## Fr3FeF6 (space group #225)
r²SCAN+rVV10 results
mean atomic volume: 22 Å3/atom

## Ca4Ru4BC3 (space group #107)
DFT-PBEsol results
mean atomic volume: 19 Å3/atom

## ordered Si0.25Ge0.75O2 (space group #9)
DFT (r2SCAN) results
mean atomic volume: 13 Å3/atom

## Mn8CN (space group #225)
MACE-MPA-0 (machine-learned potential) results
mean atomic volume: 11 Å3/atom

## orthorhombic perovskite NaCoF3
hybrid DFT (HSE06) results
remark: not the ground state
mean atomic volume: 12 Å3/atom
experiment: volume 11.83 Å³/atom (293 K, diffraction)

## Ga6PSb5 (space group #5)
PBE0-1/3 results
mean atomic volume: 27 Å3/atom

## CuGaSi2O6 (space group #146)
DFT-PBEsol results
mean atomic volume: 9 Å3/atom

## Co4Se4Br3Cl (space group #1)
r²SCAN+rVV10 results
mean atomic volume: 20 Å3/atom

## ZrTaCSn (space group #164)
PET-OMAD-S (machine-learned potential) results
mean atomic volume: 16 Å3/atom

## Mg6TeSe5 (space group #12)
PET-OMat-S (machine-learned potential) results
mean atomic volume: 22 Å3/atom

## Sc6TeO12 (space group #148)
hybrid DFT (HSE06) results
mean atomic volume: 11 Å3/atom

## Hg6S5Se (space group #8)
DFT (r2SCAN) results
mean atomic volume: 27 Å3/atom

## Co2NiPt7Pd2 (space group #107)
EAM (force field) results
mean atomic volume: 14 Å3/atom

## Ba6Mg5Ag (space group Cmmm)
DFT-PBEsol results
mean atomic volume: 38 Å3/atom

## Sc8AlIn3Se4 (space group #166)
SevenNet-l3i5 (machine-learned potential) results
mean atomic volume: 22 Å3/atom

## Rb3K2CuP2 (space group #166)
hybrid DFT (HSE06) results
mean atomic volume: 31 Å3/atom

## Fe2PtCo4Ni2 (space group #12)
MACE-MPA-0 (machine-learned potential) results
mean atomic volume: 12 Å3/atom

## ordered Hf1.5Zr0.5Co (space group #26)
DFT-PBEsol results
mean atomic volume: 18 Å3/atom

## Y5ScN6 (space group C2/m)
DFT-PBEsol results
mean atomic volume: 14 Å3/atom

## Ta2Ge (space group #62)
DFT-PBEsol results
mean atomic volume: 17 Å3/atom

## SrIrIn4 (space group #51)
DFT (LDA) results
mean atomic volume: 23 Å3/atom

## Hg4SeSTe2 (space group #5)
Stillinger-Weber (force field) results
mean atomic volume: 30 Å3/atom

## ScSi2TaO8 (space group #119)
vdW-DF2 results
mean atomic volume: 11 Å3/atom

## HfZr5N5 (space group #12)
PET-OMat-S (machine-learned potential) results
mean atomic volume: 13 Å3/atom

## MgCd2Se3 (space group #164)
DFT-PBEsol results
mean atomic volume: 22 Å3/atom

## MgGa2SiN4 (space group #121)
PET-OMAD-S (machine-learned potential) results
mean atomic volume: 11 Å3/atom

## ordered Ge0.375Sn0.625 (space group #42)
DFT-PBEsol results
mean atomic volume: 30 Å3/atom

## Li2CaGe (space group Fm-3m)
DFT-PBEsol results
mean atomic volume: 18 Å3/atom

## Ca2Pd2TeSeO12 (space group #5)
hybrid DFT (HSE06) results
mean atomic volume: 12 Å3/atom

## ordered MoS0.5Se1.5 (space group #26)
rVV10 results
mean atomic volume: 21 Å3/atom

## MgHgS2 (space group Pna21)
SevenNet-0 (machine-learned potential) results
mean atomic volume: 25 Å3/atom

## Ni4CuAg (space group #2)
EAM (force field) results
mean atomic volume: 12 Å3/atom